Simulation summary

SrCaTi2O6 (I-42m) by rigid-ion Morse (force field) → volume 11.7 Å³ per atom
Zn4GeSi3P8 (P-4) by DFT-PBE → volume 19.7 Å³ per atom
TaNbO4 (Cmmm), under an applied pressure of 8 GPa by DFT (LDA) → volume 11.3 Å³ per atom
cupric oxide (Cmce) by rev-vdW-DF2 → volume 10.3 Å³ per atom [lab value: CuO (C2/c): volume = 10.13 Å³/atom (diffraction)]
MoRu2Al (Fm-3m) by DFT-PBEsol → volume 13.9 Å³ per atom
Ga4As3Sb (Amm2) by PET-MAD-S 1.6+D3(BJ) (machine-learned potential) → volume 23.9 Å³ per atom
SnWO5 (Pmc21), (100) biaxial strain, ε = -1.6% by MACE-MPA-0 (machine-learned potential) (remark: doubtful: it relaxed to a cell whose proportions differ from the given one's by over 8%) → volume 19.1 Å³ per atom
MoSSe (P-6m2), P-6m2 ordered phase, 30% dissimilar pairs by PBE+D3(BJ) → volume 18.4 Å³ per atom
Ga2AlNAs2 (P3m1) by DFT-PBE → volume 19.4 Å³ per atom
CdHg3S2Se2 (P3m1), under an applied pressure of 8 GPa by DFT-PBE → volume 25.1 Å³ per atom
fcc palladium by SCAN → volume 14.8 Å³ per atom [lab value: volume = 14.71 Å³/atom (diffraction)]
CdZnO2 (P3m1) by DFT-PBE → volume 14.5 Å³ per atom
Sr2RuNbO6 (C2/m), (001) biaxial strain, ε = +0.8% by DFT-PBEsol → volume 12.5 Å³ per atom
copper aluminum oxide (P3m1) by DFT-PBEsol → volume 10.9 Å³ per atom [lab value: CuAlO2 (R-3m): volume = 10.04 Å³/atom (diffraction)]
TaVO5 (I4mm) by DFT-PBEsol → volume 17.0 Å³ per atom [lab value: TaVO5 (Pnma): volume = 16.19 Å³/atom (diffraction)]
Ga2AlAsSb2 (P3m1) by DFT-PBEsol → volume 26.9 Å³ per atom
MgCd2S2Se (P3m1), (11-20) biaxial strain, ε = -0.8% by MACE-MPA-0 (machine-learned potential) → volume 26.3 Å³ per atom
InSnTe2 (P4/mmm) by DFT (LDA) → volume 29.2 Å³ per atom
Nowotny–Juza lithium zinc phosphide by MACE-MPA-0 (machine-learned potential) → volume 15.9 Å³ per atom [lab value: volume = 16.08 Å³/atom (diffraction)]
α-quartz SiO2 (P3221) by PBE+D3 → volume 12.3 Å³ per atom [lab value: volume = 12.54 Å³/atom (diffraction)]
TaNbCN (Imm2) by DFT (LDA) → volume 10.8 Å³ per atom
rutile (titanium dioxide), +2% strain applied along the [001] axis by Buckingham (force field) → volume 10.2 Å³ per atom [lab value: unstrained TiO2 (P42/mnm): volume = 10.41 Å³/atom (diffraction)]
Ni3Cu2Al5 (P4/mmm), -3% strain applied along the [110] axis by DFT-PBEsol → volume 12.1 Å³ per atom
YSc2B2N5 (Immm) by DFT-PBEsol → volume 10.3 Å³ per atom